{"formula": "Y4BiP2Se", "sg": "P2/m", "xc": "GGA-PBEsol", "θ_D from elastic constants [K]": 329.6}
{"formula": "ScNiSn", "sg": "P63mc", "xc": "PET-OMat-S (machine-learned potential)", "B_0 [GPa]": 94}
{"formula": "Rh2O3(II)-type indium oxide", "xc": "DD-r2SCANH", "theoretical band gap [eV]": 3.31, "experimental value": "In2O3 (Ia-3): optical gap = 3.7 eV (roughly, the onset of strong absorption, above a weak onset, at an unstated temperature)"}
{"formula": "Ga₃SeP₂", "sg": "#71", "xc": "PET-OMat-S (machine-learned potential)", "shear modulus (VRH average) [GPa]": 39.53, "Young's modulus E in the Hill approximation [GPa]": 100.7, "polycrystalline Poisson's ratio ν (Hill average)": 0.273, "polycrystalline longitudinal elastic wave velocity v_l [km/s]": 4.879, "polycrystalline shear wave velocity [km/s]": 2.725, "θ_D from elastic constants [K]": 343.4}
{"formula": "calcium lanthanum oxide Ca₂LaO₃", "sg": "#164", "xc": "r²SCAN", "ΔE_f [eV/atom]": -3.11}
{"formula": "Li₂MgGa intermetallic", "sg": "#225", "xc": "HSE", "cell volume per atom [Å^3/atom]": 16.5}
{"formula": "Ti4AuSnC2", "sg": "P-6m2", "xc": "r²SCAN", "remark": "doubtful", "λ_e-ph": 1.070}
{"formula": "strontium platinum oxide Sr₂PtO₄", "sg": "#65", "xc": "r2SCAN+D3(BJ)", "ΔE_f [eV/atom]": -2.08}
{"formula": "TeSe₃O₈", "sg": "#40", "case": "-3% axial strain in the [010] direction", "xc": "HSE06+D3(BJ)", "theoretical lowest direct bandgap [eV]": 4.897, "strain energy E_s [meV/atom]": 1.382, "uniaxial tensile stress (negative in compression) [GPa]": -1.032}
{"formula": "Sc₂Ru₃Ir intermetallic", "sg": "#166", "case": "keeping the Sc₂Fe₃Ir lattice", "xc": "mBEEF", "DOS near E_F (about ±0.2 eV) [states/eV per atom]": 0.685}
{"formula": "magnesium yttrium nitride MgY₃N", "sg": "#221", "xc": "GGA-PBEsol", "shear modulus (VRH average) [GPa]": 50.88, "Young's modulus E in the Hill approximation [GPa]": 125.2, "stiffness matrix element C11 [GPa]": 137.4, "stiffness matrix element C12 [GPa]": 47.13, "stiffness matrix element C44 [GPa]": 55.12, "polycrystalline Poisson's ratio ν (Hill average)": 0.230}
{"formula": "In₄NP₃", "sg": "#38", "xc": "GGA-PBEsol", "lowest optical phonon frequency at Γ (imaginary shown as negative) [cm^-1]": 46.70}
{"formula": "indium aluminum gallium phosphide In₃AlGa₂P₆", "sg": "#12", "xc": "GGA-PBEsol", "remark": "doubtful: the cell and its end members may not have kept one structure", "mixing energy relative to InAlP₂ and InGaP₂ in the R3̄m structure [meV/atom]": 1.872}
{"formula": "BaSiN₂", "sg": "#122", "xc": "PET-OMat-S (machine-learned potential)", "remark": "without LO-TO splitting", "highest Γ-point phonon frequency [cm^-1]": 934}
{"formula": "Al₃VO₄Cl₄", "sg": "#42", "case": "keeping the Sc₃VO₄Cl₄ lattice", "xc": "r2SCAN+D3(BJ)", "lowest optical phonon frequency at Γ (imaginary shown as negative) [cm^-1]": 67.94}
{"formula": "WRh₃ intermetallic", "sg": "#221", "xc": "LDA", "ΔE_f [eV/atom]": -0.25}